| crystal | symmetry | case | functional | remark | result | measured |
|---|---|---|---|---|---|---|
| ordered In0.5Ga0.5Te | R-3m | (11-20) facet, 4.2 Å film | RPBE | - | electron affinity χ 4.3 eV | - |
| chalcopyrite-type ZnSiP2 | - | (110) facet, 9.6 Å film | PW91 | - | electron affinity χ 4.6 eV | - |
| MgO (magnesium oxide) | - | (110) facet, 6.0 Å film | DFT-LDA | - | computed minimum direct band gap 1.964 eV | bulk MgO (Fm-3m): band gap = 7.8 eV |
| chalcopyrite GaAgSe2 | I-42d | Mn(Ag), 1 in 8 | r²SCAN | doubtful: the moment doesn't fit the electron count, so bands are partly filled on this k-mesh | total spin moment per cell 4.815 μB; highest spin magnetic moment among all atomic sites 4.234 μB | - |